Computed values

According to vdW-DF-cx, the (110) surface plane of zinc metavanadate (space group Amm2) (5.6 Å thick) has an ionization potential of 7.7 eV.
At the PET-MAD-S 1.6 (machine-learned potential) level, Fr3Ag3Sb2 (space group R-3m) shows a formation energy of -0.4 eV per atom.
According to MACE-MPA-0 (machine-learned potential), FeTi$_{2}$Si$_{2}$ (space group P4/mbm) has a lowest optical phonon at the zone centre (negative if imaginary) of 72.29 cm⁻¹.
At the HSE06 level, Sn$_{6}$Ge$_{5}$Si (space group P3m1) shows a density of states within about 0.4 eV of the Fermi level of 0.110 states/eV per atom.
At the r2SCAN+D3(BJ) level, a freestanding sheet of Hf$_{2}$ZrS$_{3}$Se$_{3}$ (space group P31m) (2 layers thick) shows a hole mass (harmonic mean over directions) of 0.232 m_e.
At the MEAM (force field) level, the (100) surface plane of Fe$_{8}$Pt (space group I4/mmm) (17.1 Å thick) shows a surface energy of 2.5 J/m².
According to MS0, MoPt$_{2}$Si$_{3}$ (space group Pmc2$_{1}$) has a volume of 14 Å³ per atom. Measurements on it find a volume of 14.57 Å³/atom (293 K, diffraction).
At the HISS level, $\mathrm{V_{Ca}}^{0}$ in Ca$_{2}$RhN$_{2}$ (space group I4/mmm) (cell size N$_{atoms}$ = 25) (remark: doubtful: the cells may be in different spin or electronic states, so their differences needn't come from the stated change) shows a density of states within about 0.4 eV of the Fermi level of 0.433 states/eV per atom.
According to PBEsol, a (100) film of Ca2Pd2Bi (about 8 Å thick (on the ordered crystal's own axes), with Sr for the outermost Ca) has a work function of 2.5 eV.
At the HSE06 level, the (010) surface plane of MoIr$_{5}$ (space group C2/m) (3.8 Å thick) shows a density of states within about 0.2 eV of the Fermi level of 1.026 states/eV per atom.
According to LDA, NbNi3 (space group Pmmn) has a density of states within about 0.2 eV of the Fermi level of 0.654 states/eV per atom.
According to GW (G0W0@r2SCAN), the (10$\bar{1}$1) surface plane of ilmenite-type zinc metagermanate (8.2 Å thick) has a calculated smallest direct gap of 4.528 eV.
At the r²SCAN level, RhPd$_{4}$Ni$_{4}$ (space group I4/mmm) (remark: without LO-TO splitting) shows a highest zone-center phonon frequency of 241 cm⁻¹.
At the HSE06 level, the (010) surface plane of Y$_{4}$ZnGa$_{3}$ (space group Imm2) (4.3 Å thick) (remark: doubtful: it includes the strain energy of another functional's geometry) shows a surface energy of 1.3 J/m².
According to r²SCAN, Ba$_{2}$SrCr$_{2}$O$_{8}$ (space group R3m) has a density of states within about 0.4 eV of the Fermi level of 0.390 states/eV per atom, a spin polarisation near the Fermi level of 100 % and a largest spin moment on one atom of 0.907 μB.
According to r²SCAN, Ir3Co2 (space group R-3m) has a volume of 13 Å³ per atom.
According to HSE06, the (11$\bar{2}$0) surface plane of LaYBiTe (space group R3m) (9.0 Å thick) has a density of states within about 0.2 eV of the Fermi level of 0.475 states/eV per atom.
According to HSE06, K$_{2}$TeBr$_{4}$I$_{2}$ (space group C2/m) has a calculated band gap of 2.6 eV.
At the PET-OMAD-S (machine-learned potential) level, the (010) surface plane of BaRh$_{2}$In$_{5}$ (space group Immm) (7.8 Å thick) shows a surface energy of 0.9 J/m².
According to r²SCAN, PtTe2 (space group P-3m1) has a lattice constant a of 4.047 Å and a lattice constant c of 5.517 Å. Experiment gives it a = 4.026, c = 5.221 Å (Cd(OH)2 type, 293 K, X-ray powder diffraction).
According to LDA, the (101) surface of Ti4CoSn (space group P4/mcc) (6.0 Å film) has a density of states within about 0.2 eV of the Fermi level of 1.643 states/eV per atom.
According to PBEsol, $\mathrm{Nb_{Hf}}$ in dihafnium silicide (space group I4/mcm) (with 25% niobium) has a density of states within about 0.4 eV of the Fermi level of 0.449 states/eV per atom.
According to LDA, Y$_{4}$IrIn (space group F$\bar{4}$3m) has a density of states within about 0.4 eV of the Fermi level of 0.881 states/eV per atom.
According to HSE06, a slab model of the (001) surface of Hf$_{4}$VC$_{5}$ (t$_{film}$ ≈ 11 Å, surface ∥ parent {100}_cubic, outermost C → Ge) has a calculated band gap of 0.0 eV.